When Sb2O3 (P21/c) (-3.6% biaxial strain in the (010) plane, other dimensions held) is calculated with HSE06+D3(BJ) (remark: without LO-TO splitting), the highest zone-center phonon frequency is 694 cm⁻¹. When unstrained Sb2O3 (Pccn) is measured, the highest zone-centre phonon is 683.3 cm⁻¹ (powder, Raman).

We ran optB88-vdW on HfCu3 (Pm-3m) and found that its lowest optical phonon at the zone centre (negative if imaginary) is 55.01 cm⁻¹.

We ran DFT-PBEsol on Ba2LaRuO6 (R-3) (uniaxial strain ε = +1% along [11-20]) (remark: not the ground state; without LO-TO splitting) and found that its highest zone-center phonon frequency is 726 cm⁻¹.

When SnHfSi2O7 (C2) is calculated with MACE-MPA-0 (machine-learned potential), the volume is 13 Å³ per atom.

We ran vdW-DF2 on AlCl3 (R-3) and found that its volume is 23 Å³ per atom. When AlCl3 (C2/m) is measured, the volume is 22.09 Å³/atom (diffraction).

We ran DFT-HSE06 on CoAl (P4/mmm) (remark: doubtful: it includes the strain energy of another functional's geometry) and found that its formation energy is -0.5 eV per atom. Experimentally, CoAl (Pm-3m) has a formation enthalpy of -26.4 kcal/mol, or -0.572 eV/atom (298 K).

We ran DFT-HSE06 on SnSi3 (P-3m1) and found that its lowest optical phonon at the zone centre (negative if imaginary) is 51.92 cm⁻¹.

When KCuF2 (R-3m) is calculated with DFT-r2SCAN, the formation energy is -2.1 eV per atom.

When La3As2Sb (P-3m1) is calculated with DFT-r2SCAN, the density of states within about 0.2 eV of the Fermi level is 0.065 states/eV per atom.

We ran r²SCAN+D3(BJ) on Mg3Zn2Se5 (I-4m2) and found that its static dielectric constant is 8.

We ran DFT-PBEsol on Ba4AsP (P4/mmm) and found that its elastic constant C33 is 56.80 GPa, its elastic constant C44 is 6.26 GPa, its Drude plasma energy (mean over directions) is 2.588 eV, its Drude plasma energy (in the basal plane) is 2.598 eV, its Drude plasma energy (along c) is 2.567 eV and its resistivity times mean free path, ρλ (mean over directions) is 26.53 10⁻¹⁶ Ω m².

When BaSr3In4N4 (I4mm) is calculated with AM05, the density of states within about 0.4 eV of the Fermi level is 0.201 states/eV per atom.